Calculated properties

Within r2SCAN+U, CoP2O7 in P-1 is found to have a barycentre of the filled part of the Co 3d band referenced to the valence band edge E_v of -3.75 eV, a barycentre of the filled part of the P 3p band referenced to the valence band edge E_v of -5.47 eV and a barycentre of the filled part of the O 2p band referenced to the valence band edge E_v of -3.05 eV.

monoclinic BaSiS₃ in C2/c was studied in r2SCAN+rVV10 and r2SCAN, where its electron effective mass including polaronic renormalisation equals 4.4 mₑ.

monoclinic AuPd₆Ba₂Si in C2/m was studied in r²SCAN, where its η_Q(Ba) equals 0.27, its principal component of the electric field gradient at the gold site equals -37.3 ×10²¹ V/m² and its η_Q(Au) equals 0.25.

Within r²SCAN, amorphous W64Mo36 (remark: a learned potential made the glass) is found to have a modulus of elasticity in tension of 171.078 GPa.

orthorhombic AuLa₅Se₄ in Immm was studied in r2SCAN+rVV10, where its principal component of the electric field gradient at the gold site equals -23.4 ×10²¹ V/m², its η_Q(Au) equals 0.67, its magnitude of the Au quadrupole coupling constant equals 309 MHz and its highest Au NQR frequency equals 165 MHz.

Within r2SCAN+rVV10, the tetragonal BaAu₂O₄ (112)/cubic BaS (100) interface is found to have a work per unit area to separate the interface into two free surfaces of 1.20 J m-2.

Within r2SCAN + SOC, orthorhombic Rh₂CaO₄ in Pnma (remark: The undoped crystal's own electrons and holes change the coefficient by 10 μV/K or more up to 10¹⁹ per cm³ at 900 K, and the second set's often at heavier doping and lower temperature too. Those values, of which some even have their sign reversed, hang on the gap, and on giving electrons and holes the same relaxation time. r2SCAN usually makes a gap too narrow. HSE06 gives these bands a gap of 2.76 eV; The holes are so heavy that they may hop rather than move in bands, which the calculation assumes) is found to have an intrinsic thermopower at 600 K of -884 uV/K.

Within G0W0 and the Bethe-Salpeter equation, for the lowest exciton, which may be dark or indirect, orthorhombic Sr₄V₂O₂₁Se₆ in Fdd2 (at the r2SCAN geometry) is found to have a calculated optical band gap energy of 2.97 eV. Experiment gives Sr4V2O21Se6 (Fdd2) a band gap of 2.66 eV (powder, UV-vis diffuse reflectance).

φ-Al₁₀Mn₃ was studied in r2SCAN + SOC, where its magnetic anisotropy energy density equals 0.0029 MJ/m³ and its magnetic anisotropy energy (MAE) equals 0.0011 meV per magnetic atom.

the cubic NdHg (100)/cubic ZnGa₂O₄ (100) interface was studied in r2SCAN+rVV10 (remark: this method failed a lab check: work of separation), where its work per unit area to separate the interface into two free surfaces equals 3.29 J m-2.

Within r²SCAN, the 197Au Mössbauer spectrum of monoclinic Ga₃Au₂Ag₂ in C2/m is found to have a Mössbauer quadrupole splitting of gold of 0.71 mm/s, a principal component of the electric field gradient at the gold site of 6.66 ×10²¹ V/m² and a η_Q(Au) of 0.04.

monoclinic IrUS₄ in P2/m was studied in r2SCAN+rVV10, where its energy per unit area required to peel a layer from the bulk equals 19.9 meV/Å², its E_exf equals 72 meV/atom and its E_exf (lower-energy stacking) equals 20.3 meV/Å².

monoclinic MnCo₂Te₆ in C2/m was studied in r2SCAN + SOC, where its orbital magnetic moment of cobalt with spins along [4 0 1̄] equals 0.008 μB and its orbital magnetic moment of manganese with spins along [4 0 1̄] equals 0.063 μB.

Within r2SCAN + SOC, CaFe6Ge6 in P6/mmm is found to have an orbital moment μ_L of Fe for spins parallel to the c axis of 0.058 μB and an orbital magnetic moment of iron with spins along the a axis of 0.058 μB.

A defect pair of Ga on the Zr site and Ga on the Zr site in monoclinic ZrO₂ was studied in HSE, where its magnetic moment (q = 0) equals 0 μB and its magnetic moment (q = -2) equals 0 μB.

GeO2 in Ama2 (at 600 K) was studied in r²SCAN, where its phonon frequency at which cumulative κ_lat reaches 50% of the total equals 63 cm^-1 and its phonon frequency at which cumulative κ_lat reaches 90% of the total equals 187 cm^-1.

Within r2SCAN shifted to the HSE06 gap, trigonal IrRhSrO₆ in P312 is found to have a RI at 589 nm (polarization ⊥ c) of 2.19 and a RI at 589 nm (along c) of 1.94.

Within r2SCAN + SOC, tetragonal CrGdO₄ in I4₁22 is found to have an orbital moment μ_L of Gd for spins parallel to the c axis of 0.012 μB and an orbital magnetic moment of gadolinium with spins along the a axis of 0.012 μB.

Within HSE06 + SOC, electron transport in monoclinic U₂K₂O₇ in P2₁/c is found to have a 300 K Seebeck coefficient when doped to 1e+21 carriers per cubic centimeter of -73 uV/K.

Within r2SCAN + SOC, monoclinic CrCa₂N₂ in C2/m is found to have a magnetic anisotropy energy density of 0.088 MJ/m³ and a magnetic anisotropy energy (MAE) of 0.043 meV per magnetic atom.

monoclinic In₂ScLa₂ in C2/m was studied in r²SCAN, where its principal component of the electric field gradient at the scandium site equals -1.29 ×10²¹ V/m², its η_Q(Sc) equals 0.59, its magnitude of the Sc quadrupole coupling constant equals 6.84 MHz and its highest Sc NQR frequency equals 1.41 MHz.

Ti on Ta's site in wolframite-type GaTaO4 in P2/c was studied in r2SCAN with HSE06 band edges (remark: further charges may be stable), where its trap level E_t − E_v (+3/0) equals 0.81 eV and its trap depth E_c − E_t (+3/0) equals 4.34 eV.

Within r2SCAN with HSE06 band edges, La5Si3 on InAlAs2(001) (remark: this method failed its lab check) is found to have an n-type Schottky barrier height of 0.19 eV and a p-type Schottky barrier height of 1.17 eV.

monoclinic Sr₈N₄F₃ in C2/m was studied in HSE, where its calculated minimum direct energy gap equals 1.13 eV.